- fluorite-type strontium chloride, (110) slab, 7.3 Å thin film: SevenNet-l3i5+D3(BJ) (machine-learned potential) surface energy γ 0.40 J/m2
- Hf2ZrTaSe8 (space group C2/m): PBE+D3(BJ) near-Fermi-level density of states (DOS, window half-width ≈ 0.4 eV) 0.278 states/eV per atom
- beta-Ga2Se3 (space group Cc), neutral Se vacancy (site 1 of 3), 30-atom cell, Se-rich: PET-OMat-S (machine-learned potential) E_f 2.33 eV
- GeSiN2O (space group P21), (100) surface, 14.5 Å film: DFT (PBE) ionization potential (IP) 6.76 eV
- ordered Sn0.25Si0.25Ge0.5 (space group R3m), boron at the silicon position (B_{Si}), sublattice concentration 1/7: DFT (PBEsol) calculated HOMO-LUMO gap 0.000 eV
- Ga6P5As (space group P3m1), neutral gallium antisite on the phosphorus site (Ga_{P}) (site 3 of 5), 36-atom supercell: DFT (PBEsol) mean radial shift ⟨Δr⟩ of the defect's first neighbours (negative if inward) 0.057 Å, maximum change in position of a host atom 0.088 Å
- M-type LuTaO4 (space group C2/c), Nb substituting for Ta, 1 in 4: DFT (PBEsol) substitution energy 0.40 eV
- Si5CGe4 (space group Imm2): MACE-MPA-0 (machine-learned potential) average volume per atom 19.2 Å³/atom
- Nb3W2Mo (space group P3m1), (11-20) slab, 6.8 Å thin film: DFT (LDA) near-Fermi-level density of states (DOS, window half-width ≈ 0.2 eV) 1.073 states/eV per atom
- zirconium oxide, (001) slab, ~14 Å thick, outermost O replaced by Se: DFT (PBE) ionization potential (IP) 6.22 eV
- ordered Sc0.5Ga0.25Al0.25N (space group P3m1), neutral native nitrogen interstitial (N_{i}), vs. pure elements, 32 atoms/cell: DFT (PBE) (remark: doubtful: it includes the strain energy of another functional's geometry) E_f 2.91 eV
- TaW2N3 (space group P-6m2), (11-20) surface, 5.8 Å film: PET-OMat-S (machine-learned potential) surface energy γ 1.83 J/m2
- Hf6Al2CN (space group C2/m), (110) slab, 6.3 Å thin film: revPBE (remark: doubtful: it includes the strain energy of another functional's geometry) surface energy γ 2.26 J/m2
- wulfenite (PbMoO4) (space group I41/a), (001) surface, 6.0 Å film: DFT (PBEsol) surface energy γ 0.24 J/m2
- manganese arsenide (space group Pnma), (100) slab, 5.4 Å thin film: DFT (PBEsol) mean nearest-neighbour distance 2.421 Å, vertical distance between the film's topmost and bottommost nuclei 5.101 Å, shortest nearest-neighbor distance 2.413 Å
- K4HgP2 (space group R-3m), neutral phosphorus antisite on the mercury site (P_{Hg}), 28-atom supercell: DFT (PBE) net magnetic moment of the simulation cell (spin only) 1 Bohr magnetons, largest on-site spin moment 0.145 Bohr magnetons
- chalcopyrite copper aluminum sulfide (space group I-42d): rSCAN (remark: doubtful: it includes the strain energy of another functional's geometry) heat of formation -1.00 eV/atom
- potassium chloride (space group Immm), sulfur at the chlorine position (S_{Cl}), doped at 1 in 16, biaxially strained by -1% in the (110) plane: r²SCAN+D3(BJ)-ATM calculated width of the largest electronic gap close to EF 3.699 eV, calculated HOMO-LUMO gap 0.996 eV [observed: undoped KCl (Fm-3m): band gap = 8.7 eV]
- MoWS4, sheet: DFT (r2SCAN) CBM depth below vacuum 4.26 eV
- FeB-type titanium monosilicide (space group Pnma), arsenic at the silicon position (As_{Si}), sublattice concentration 1/16: DFT (PBE) substitution energy 0.35 eV
- MoSeTe (space group Pnma): PBE+D3(BJ) unit cell dimension a 6.033 Å, length of lattice vector b 3.356 Å, c 12.95 Å, density ρ 7.663 g/cm3, mean nearest-neighbour distance 2.623 Å, average spacing between neighboring layers 6.475 Å
- ZnCdO2 (space group P-4m2): MACE-MPA-0 (machine-learned potential) bulk modulus B0 109 GPa
- ordered Sn0.5Ge0.5Sb2Te4 (space group P2/m), 2D sheet, 2-layer slab: HSE06@PBE ionization potential (IP) 4.69 eV
- AuCu3-type LaBi3, (111) slab, 5.8 Å thin film: vdW-DF2 work function 4.06 eV
- Zn2NCl (space group R3m): DFT (LDA) (remark: doubtful: it includes the strain energy of another functional's geometry) heat of formation -0.46 eV/atom
- In5GaTe2Se4, 2D sheet: LAK ionization potential (IP) 5.94 eV
- antimony phosphide (space group Aem2), 2D sheet, 1L nanosheet: PBE+D3(BJ) (remark: doubtful) CBM depth below vacuum 3.74 eV
- BiInS3 (space group P2_1/m), (010) slab, 5.8 Å thin film: optB88-vdW ionization potential (IP) 5.48 eV
- α-quartz silicon dioxide (space group P3_221), (0001) slab, 5.5 Å thin film: DFT (PBEsol) ionization potential (IP) 8.25 eV [observed: SiO2 (amorphous): ionisation energy = 9.4 eV]
- MgZn4S5 (space group I-4): DFT (PBEsol) (remark: without LO-TO splitting) top zone-centre optical mode 361 cm⁻¹
- AuInSn (space group R-3m), (0001) slab, 7.6 Å thin film: DFT (r2SCAN) near-Fermi-level density of states (DOS, window half-width ≈ 0.2 eV) 0.505 states/eV per atom
- AlGa5PAs2Sb3 (space group Pm): PET-OMat-S (machine-learned potential) bulk modulus B0 53 GPa